Simulation summary

According to BLYP, a film with its surfaces parallel to the (11-20) planes of CdS (around 8 Å in thickness) has an ionisation energy of 5.75 eV. According to GGA-PBE, a neutral Li interstitial in rhombohedral ZnGeAs2 (R3m) (28-atom host supercell) has an electronic density of states near the Fermi level (within about 0.4 eV) of 0.154 states/eV per atom. At the GGA-PBEsol level, orthorhombic RuWO4 (Cmmm) shows a frequency of the lowest Γ-point optical mode (negative values denote imaginary frequencies) of 131.2 1/cm. At the revTPSS level, a Cr-for-Mo substitution (next to 5 S and 1 Se) in monoclinic Mo2W2S5Se3 (Cm) (site fraction 1/4) (remark: doubtful: it includes the strain energy of another functional's geometry) shows a substitution energy of 0.93 eV. According to GGA-PBE, monoclinic Al2Ga2N3As (Cm) has a volume of 13.8 Å³ per atom. At the GGA-PBE level, a Bi-for-Si substitution in monoclinic ordered PtGe0.5Si0.5 (P21/m) (site fraction 1/8) shows an electronic density of states near the Fermi level (within about 0.4 eV) of 0.282 states/eV per atom. According to r2SCAN meta-GGA, Mg2Pb4S5Se (P3m1) has a lattice parameter a of 4.041 Å and a cell length c of 20.35 Å. According to GGA-PBEsol, a Zn-for-In substitution (site 3 of 3) in trigonal Al2GaIn3N6 (P3m1) (site fraction 1/9) has a calculated largest gap near EF of 0.516 eV and a calculated electronic gap between occupied and empty levels of 0.000 eV. According to WC, tetragonal RuZrBa2O6 (P4/mmm) has an electronic density of states near the Fermi level (within about 0.4 eV) of 0.328 states/eV per atom, a degree of spin polarisation around EF of -20.87 % and a maximum local spin moment of 1.081 Bohr magnetons. According to GGA-PBEsol, the (100) face of tetragonal ordered HgSe0.8Te0.2 (I-4m2) (4.4 Å thick film) has an ionisation energy of 5.16 eV. According to PET-OMat-S+D3(BJ) (machine-learned potential), InGa3Se4 (Cm) has an E_f of -0.53 eV per atom. According to revPBE, cubic perovskite CaSnO3 (Pm-3m) has a volume of 13.6 Å³ per atom. Experiment gives it a volume of 12.28 Å³/atom (diffraction). At the LAK level, Fe7Co (Im-3m) shows an electronic density of states near the Fermi level (within about 0.4 eV) of 0.495 states/eV per atom, a degree of spin polarisation around EF of -55.95 % and a maximum local spin moment of 2.743 Bohr magnetons. According to HSEsol, the (11-20) surface of Mg3O2Se (P-3m1) (9.9 Å film) has an ionisation energy of 4.36 eV. According to GGA-PBE, rhombohedral ordered AlP0.75As0.25 (R3m) has a lattice parameter a of 3.933 Å and a cell length c of 38.52 Å. According to r²SCAN0, the (11-20) face of InN (7.2 Å thick film) has a calculated minimum direct band gap of 2.161 eV. In experiments on bulk InN (P63mc), the band gap is 0.7 eV (approximate).